DFT results

| formula | space group | system | functional | average volume per atom [Å³ per atom] | observed |
|---|---|---|---|---|---|
| YCuAs | P63/mmc, #194 | - | PET-OMAD-S (machine-learned potential) | 18.4 | - |
| SrLa2Se3 | P-3m1, #164 | - | PBEsol | 28.0 | - |
| Y4Se3STe2 | C2, #5 | - | SevenNet-l3i5 (machine-learned potential) | 32.1 | - |
| Zr2InAl | P4/mmm, #123 | +0.5% (100) biaxial strain | SCAN | 20.5 | - |
| TiSiC2 | P63mc, #186 | -1.5% (10-10) biaxial strain | PBEsol | 11.3 | - |
| Er2BiN2 | I4/mmm, #139 | - | PBEsol | 18.5 | - |
| Au2SiTe3 | Cmc21, #36 | - | SCAN+rVV10 | 30.0 | - |
| Mg3ZnSe4 | Amm2, #38 | +1% (010) biaxial strain | PBEsol | 26.6 | - |
| InGaAlVAs4 | Pm, #6 | - | PBEsol | 23.9 | - |
| MgZnO2 | I-42d, #122 | - | PET-OMat-S (machine-learned potential) | 12.3 | - |
| selenium trioxide | Pnna, #52 | - | MACE-MPA-0 (machine-learned potential) | 11.6 | SeO3 (P-421c): volume = 15.32 Å³/atom (diffraction) |
| Y3GaSe2 | Immm, #71 | +1% (001) biaxial strain | PBEsol | 23.9 | - |